First-principles data

* ScAl3O6 (space group R3), neutral Al vacancy (site 3 of 3), 40-atom cell: HSE03 calculated widest gap in the density of states around E$_F$ 5.843 eV, calculated HOMO-LUMO gap 0.107 eV, M$_{tot}$ per cell 3 μB, maximum site-projected spin moment 0.505 μB
* Fe2 Ru1 (space group Fmmm, orthorhombic), (001) facet, 12.4 Å thick layer: SevenNet-0 (machine-learned potential) surface energy per unit area 1.99 J/m2
* ilmenite nickel(II) titanate (space group R$\bar{3}$, rhombohedral), neutral nickel-site vacancy, 40-atom supercell: PBEsol (remark: not the ground state) M$_{tot}$ per cell 12 μB, maximum site-projected spin moment 1.352 μB
* Hg2 Se1 Te1 (space group P3m1, trigonal), (11$\bar{2}$0) facet, 9.1 Å thick layer: WC calculated bandgap 0.84 eV
* Ga1 Pt1, thin (110)-oriented layer, thickness t ≈ 10 Å: r2SCAN+SOC electronic density of states near the Fermi level (within about 0.2 eV) 0.343 states/eV per atom
* Ge6 Si5 Sn1 (space group C2, monoclinic), gallium on the tin site, 1 in every 4 substituted: LDA calculated widest gap in the density of states around E$_F$ 0.451 eV, calculated HOMO-LUMO gap 0.000 eV
* zincblende hafnium carbide (space group F$\bar{4}$3m, cubic), (110) facet, 3.6 Å thick layer: PBE EA 3.16 eV
* ilmenite-type MnNiO$_3$, neutral oxygen-site vacancy, 40-atom supercell: PBEsol M$_{tot}$ per cell 9.998 μB, maximum site-projected spin moment 3.050 μB
* Au5CuSn6 (space group R-3), neutral Au vacancy (site 3 of 3), 24-atom cell, from the pure elements: PET-OMAD-S (machine-learned potential) formation energy E$_f$ 0.73 eV
* Ge1 Si3 Sn2 (space group Imm2, orthorhombic), (100) facet, 4.1 Å film with H-terminated surfaces: HSE06@PBE ionization potential 5.23 eV
* Mo1 S4 Sn1 (space group P$\bar{6}$m2, hexagonal), scandium on the tin site, -2% (0001) epitaxial strain, dopant fraction 1/4: PBE+D3(BJ) length of lattice vector a 3.300 Å, lattice parameter c 12.08 Å, average distance from the dopant site to its 6 nearest neighbors 2.512 Å, volumetric strain based on volume per atom 1.008 %
* Au2 Cu1 Pt3 (space group C2/m, monoclinic): PBE formation energy from the elements -0.04 eV/atom
* Ge1 Si1 Ti1 (space group Fdd2, orthorhombic), (100) facet, 6.1 Å thick layer: r2SCAN work function 4.05 eV
* BiSbSeTe2 (space group R3m), sheet, 2 layers: PBE+D3(BJ) CBM effective mass 0.09 m0
* CuPt-ordered Ga$_2$PAs: HSE06@PBE calculated bandgap 1.78 eV [observed: Ga2PAs (alloy, F-43m): band gap = 2.0 eV (300 K)]
* Mo1 Se4 W1 (space group P$\bar{6}$m2, hexagonal): GFN1-xTB (tight binding) calculated widest gap in the density of states around E$_F$ 1.105 eV, calculated HOMO-LUMO gap 1.105 eV [observed: Mo0.5W0.5Se2 (monolayer, P63/mmc): optical gap = 1.65 eV (monolayer, 12 K, photoluminescence)]
* Ag1 Cu1 Ni1 Sn1 (space group Pmn2$_1$, orthorhombic): PET-OMat-S (machine-learned potential) cell volume per atom 15.3 Å^3/atom
* H1 Si1 (space group P$\bar{3}$m1, trigonal), free-standing 2D crystal, 1 ML: LDA (remark: doubtful: it includes the strain energy of another functional's geometry) formation energy from the elements 0.03 eV/atom
* rhombohedral Bi2Se3 (space group R-3m), sheet, 2 layers: HSE06@PBE ionization potential 5.92 eV
* MnSb (manganese antimonide) (space group P6$_3$/mmc, hexagonal), (11$\bar{2}$0) facet, 8.0 Å thick layer: PBEsol calculated bandgap 0.00 eV
* ScSbSeTe2 (space group R3m): PBE+D3(BJ) formation energy from the elements -0.80 eV/atom
* Ge1 Li2 O6 Te1 (space group R3, rhombohedral), neutral tellurium-on-lithium antisite defect (3-fold site), 40-atom supercell: r2SCAN calculated widest gap in the density of states around E$_F$ 1.210 eV, calculated HOMO-LUMO gap 0.000 eV [observed: undoped Ge1 Li2 O6 Te1 (R3): band gap = 4.65 eV (powder, diffuse reflectance)]
* moganite (silica), (001) facet, 13.7 Å thick layer: SevenNet-0 (machine-learned potential) surface energy per unit area 1.96 J/m2 [observed: SiO2 (amorphous): mean surface energy = 0.27 J/m² (surface enthalpy)]
* HgZnSeTe (space group P3m1): r2SCAN cell volume per atom 28.9 Å^3/atom
* HgMgSeTe (space group R3m), (11-20) surface, 9.0 Å film: PBE ionization potential 5.50 eV
* Nb2 Si6 V1 (space group C222, orthorhombic), (001) facet, 6.5 Å thick layer: PBEsol work function 4.01 eV
* C10 Ge7 Si1 Sn2 (space group C2, monoclinic): MACE-MPA-0 (machine-learned potential) K$_0$ 180 GPa
* Co3 Ni1 Si8 (space group Pm$\bar{3}$m, cubic), neutral silicon-on-cobalt antisite defect, 24-atom supercell: PBEsol electronic density of states near the Fermi level (within about 0.4 eV) 0.249 states/eV per atom
* beta-indium monoselenide (space group P6$_3$/mmc, hexagonal), free-standing 2D crystal, 1 ML: r2SCAN+D3(BJ) CBM effective mass 0.20 m0
* MnP-type chromium phosphide: PET-OMat-S (machine-learned potential) cell volume per atom 12.2 Å^3/atom [observed: volume = 12.47 Å³/atom (diffraction)]
* Br2 Cd3 Cl2 F2 (space group Fmmm, orthorhombic): optB88-vdW excess enthalpy over a mechanical mixture of I4/mmm Cd$_3$F$_2$Br$_4$ and I4/mmm Cd$_3$F$_2$Cl$_4$ -2.235 meV per atom
* Ge1 Mg2 O8 Si1 Zn2 (space group Imm2, orthorhombic): PBEsol cell volume per atom 9.9 Å^3/atom